{"formula": "ordered Ge0.25Si0.75", "sg": "P-4m2", "case": "at 2 GPa", "lab value": "Ge0.25Si0.75 (alloy, amorphous): thermal conductivity = 0.76 W/(m K) (298 K, cross-plane, sputtered film), thermal conductivity = 0.76 W/(m K) (298 K, sputtered film, out-of-plane)", "xc": "PET-MAD-S 1.6 (machine-learned potential)", "average κL at 300 K [W/mK]": 90.23, "κ_lat ⊥ c at 300 K [W/mK]": 96.13, "c-axis lattice thermal conductivity at 300 K [W/mK]": 78.45, "isotopically pure lattice thermal conductivity κ_pure at 300 K, averaged over x, y and z [W/mK]": 100.8}
{"formula": "RbLiZnO2", "sg": "P3m1", "xc": "r²SCAN", "average κL at 300 K [W/mK]": 5.430, "κ_lat ⊥ c at 300 K [W/mK]": 5.971, "c-axis lattice thermal conductivity at 300 K [W/mK]": 4.348, "isotopically pure lattice thermal conductivity κ_pure at 300 K, averaged over x, y and z [W/mK]": 5.504}
{"formula": "Be5ZnO6", "sg": "P31m", "xc": "PET-OMat-S (machine-learned potential)", "average κL at 300 K [W/mK]": 36.17, "κ_lat ⊥ c at 300 K [W/mK]": 35.09, "c-axis lattice thermal conductivity at 300 K [W/mK]": 38.34, "isotopically pure lattice thermal conductivity κ_pure at 300 K, averaged over x, y and z [W/mK]": 37.44}
{"formula": "half-Heusler ZrPdGe", "xc": "PET-OMat-S (machine-learned potential)", "remark": "doubtful", "average κL at 300 K [W/mK]": 15.02, "isotopically pure lattice thermal conductivity κ_pure at 300 K, averaged over x, y and z [W/mK]": 16.00}
{"formula": "MgZnIn4O8", "sg": "F-43m", "case": "-1.5% uniaxial strain along [111]", "xc": "PET-OMAD-S (machine-learned potential)", "average κL at 300 K [W/mK]": 15.70, "κ_lat ⊥ c at 300 K [W/mK]": 15.99, "c-axis lattice thermal conductivity at 300 K [W/mK]": 15.12, "isotopically pure lattice thermal conductivity κ_pure at 300 K, averaged over x, y and z [W/mK]": 15.82}
{"formula": "baddeleyite-type HfO2", "case": "-1% biaxial strain in the (010) plane", "lab value": "unstrained HfO2 (monoclinic, P21/c): thermal conductivity = 1.14 W/(m K)", "xc": "PET-OMat-S (machine-learned potential)", "average κL at 300 K [W/mK]": 10.95, "isotopically pure lattice thermal conductivity κ_pure at 300 K, averaged over x, y and z [W/mK]": 10.99}
{"formula": "ordered Zn0.25Hg0.75Se", "sg": "P-43m", "xc": "PET-MAD-S 1.6+D3(BJ) (machine-learned potential)", "average κL at 300 K [W/mK]": 0.516, "isotopically pure lattice thermal conductivity κ_pure at 300 K, averaged over x, y and z [W/mK]": 0.516}
{"formula": "magnesium zinc oxide (Mg2ZnO3)", "sg": "P4/nmm", "case": "-1.5% uniaxial strain along [100]", "xc": "r²SCAN", "average κL at 300 K [W/mK]": 16.40, "κ_lat ⊥ c at 300 K [W/mK]": 18.47, "c-axis lattice thermal conductivity at 300 K [W/mK]": 12.27, "isotopically pure lattice thermal conductivity κ_pure at 300 K, averaged over x, y and z [W/mK]": 16.92}
{"formula": "copper zinc tin selenide (Cu2ZnSnSe4)", "sg": "I-42m", "lab value": "thermal conductivity = 3.2 W/(m K) (stannite, 298 K)", "xc": "r²SCAN", "remark": "doubtful", "average κL at 300 K [W/mK]": 6.907, "κ_lat ⊥ c at 300 K [W/mK]": 7.092, "c-axis lattice thermal conductivity at 300 K [W/mK]": 6.536, "isotopically pure lattice thermal conductivity κ_pure at 300 K, averaged over x, y and z [W/mK]": 6.984}
{"formula": "CdI2-type HfS2", "xc": "PET-MAD-S 1.6+D3(BJ) (machine-learned potential)", "average κL at 300 K [W/mK]": 11.86, "κ_lat ⊥ c at 300 K [W/mK]": 16.62, "c-axis lattice thermal conductivity at 300 K [W/mK]": 2.357, "isotopically pure lattice thermal conductivity κ_pure at 300 K, averaged over x, y and z [W/mK]": 11.97}
{"formula": "chalcopyrite CdSnAs2", "lab value": "thermal conductivity = 4 W/(m K) (chalcopyrite, 300 K), thermal conductivity = 4 W/(m K) (298 K), thermal conductivity = 7.5 W/(m K) (polycrystal, 300 K)", "xc": "PET-OMat-S+D3(BJ) (machine-learned potential)", "average κL at 300 K [W/mK]": 5.716, "κ_lat ⊥ c at 300 K [W/mK]": 5.796, "c-axis lattice thermal conductivity at 300 K [W/mK]": 5.554, "isotopically pure lattice thermal conductivity κ_pure at 300 K, averaged over x, y and z [W/mK]": 5.802}
{"formula": "zincite (ZnO)", "case": "+2% uniaxial strain along [11-20]", "lab value": "unstrained ZnO (P63mc): thermal conductivity = 60 W/(m K) (300 K), thermal conductivity = 54 W/(m K) (single crystal, along c, 300 K); unstrained ZnO (wurtzite, P63mc): thermal conductivity = 60 W/(m K) (in the basal plane)", "xc": "PET-OMat-S (machine-learned potential)", "average κL at 300 K [W/mK]": 43.77, "κ_lat ⊥ c at 300 K [W/mK]": 41.35, "c-axis lattice thermal conductivity at 300 K [W/mK]": 48.60, "isotopically pure lattice thermal conductivity κ_pure at 300 K, averaged over x, y and z [W/mK]": 47.58}